DFT results

With vdW-DF3-opt2, we obtain for Pt5Cu7 (Cm) (remark: doubtful: it includes the strain energy of another functional's geometry) an E_form of -0.1 eV/atom.

With DFT-HSE06, we obtain for W6Mo3Cr3C7N5 (P1) a DOS near EF (about ±0.4 eV) of 0.258 states/eV per atom.

Calculations on O (R-3m) (at 1.5 gigapascals) with SCAN+rVV10 yield a magnetic moment of 1.0 μB/atom.

Calculations on Cs2N3I (P4/mbm) with DFT-r2SCAN (remark: doubtful) yield a hole eff. mass (directional harmonic avg.) of 4.438 mₑ.

Calculations on Ba3As2S8 (P-3m1) ((0001)-plane biaxial strain: +1.5%, cell clamped out of plane) with DFT-r2SCAN yield an optical transition energy (median) of 6.506 eV, an energy difference ΔE with respect to the unstrained lattice of 2.658 meV/atom and a mean in-plane stress σ∥ (positive = tensile) of 1.116 GPa.

Experimentally, SiS2 (I-42d) has a volume of 21.34 Å³/atom (diffraction). With MACE-MPA-0+D3(BJ) (machine-learned potential), we obtain for CdI2-type SiS2 a volume of 18 Å³/atom.

With PET-OMat-S (machine-learned potential), we obtain for Pb4MgSe3Te2 (R-3m) an elastic tensor component C44 of 31.76 GPa, a Poisson's ratio (Hill) of 0.297, a polycrystalline longitudinal sound velocity of 3.113 km/s, a vt (polycrystal) of 1.673 km/s and a ΘD (elastic) of 178.6 K.

Experimentally, unstrained Fe0.5Ni0.5 (alloy, Fm-3m) has an ordered moment of 2.54 μB (single crystal, for Fe, 300 K, disordered, neutron scattering). With DFT (LDA), we obtain for L10 NiFe (shear strain of +4.5% between the [001] and [110] directions) a DOS near EF (about ±0.2 eV) of 0.754 states/eV per atom, a mean Fermi speed of 3.885 10⁵ m/s, a degree of spin polarisation around EF of -11.83 % and a highest spin magnetic moment among all atomic sites of 2.391 μB.

With DFT (LDA), we obtain for MnP-type NiSi (shear strain of +6.75% between the [001] and [010] directions) a DOS near EF (about ±0.2 eV) of 0.310 states/eV per atom.

Calculations on Hg3STe2 (Imm2) with PET-OMAD-S (machine-learned potential) yield a compression modulus of 45 GPa.

With DFT-HSE06, we obtain for BaZnPb2 (I4/mmm) a DOS near EF (about ±0.2 eV) of 0.404 states/eV per atom.

Calculations on Cd2ZnS2Se (P3m1) (at 4.5 gigapascals) with DFT-PBEsol yield an a of 3.952 Å, a c lattice constant of 9.914 Å, a ρ_calc of 5.366 g/cm3, an average nearest-neighbor distance of 2.408 Å, a min. Zn–1NN distance of 2.361 Å and a maximum first-shell bond length around zinc of 2.386 Å.